Computed values

When Cu0.5Ti0.5 (alloy, amorphous) is measured, the Debye temperature is 326 K (calorimetric, melt-spun ribbon, from low-temperature T^3 term, pulse calorimetry). Calculations on orthorhombic CuTi in Pnma with DFT (PBEsol) yield a θ_D from the mean sound velocity of 368.4 K.
Experimentally, unstrained Sn (diamond cubic (alpha), Fd-3m) has a bulk modulus of 43 GPa. With DFT (PBEsol), we obtain for α-tin in Fd-3m (-2.4% uniaxial strain along [110]) a bulk modulus K of 45 GPa.
Calculations on tetragonal Sn3Cu in P4/mmm with DFT (PBEsol) yield a density of electronic states g(E) within roughly 0.2 eV on either side of the Fermi level of 0.434 states/eV per atom, a free-carrier plasma energy averaged over all directions of 9.201 eV, an in-plane Drude plasma frequency of 9.474 eV, a c-axis Drude plasma frequency of 8.631 eV, a ρ_0λ averaged over transport directions of 7.708 10⁻¹⁶ Ω m² and a (ρλ)_ab of 7.392 10⁻¹⁶ Ω m².
Calculations on β-ZnNi in Pm-3m with revPBE+SOC yield a density of electronic states g(E) within roughly 0.2 eV on either side of the Fermi level of 0.576 states/eV per atom and an average band velocity magnitude at E_F of 4.504 10⁵ m/s.
Calculations on Li4SeS in P4/mmm with DFT (PBEsol) yield a largest normal-mode wavenumber at the simulation cell's Brillouin-zone center of 494.6 1/cm and a mixing enthalpy with respect to Fm-3m Li2S and Fm-3m Li2Se of 6.413 meV atom⁻¹.
Calculations on Li3Au in Fm-3m with r²SCAN+D3(BJ) yield a density of electronic states g(E) within roughly 0.2 eV on either side of the Fermi level of 0.302 states/eV per atom and an average band velocity magnitude at E_F of 7.711 10⁵ m/s.
With DFT (PBEsol), we obtain for tetragonal Al3Ru2 in I4/mmm a volume of 13.5 Å^3/atom.
With DFT (PBE), we obtain for MgZnSe2 in R-3m an electron effective mass of 0.21 m₀.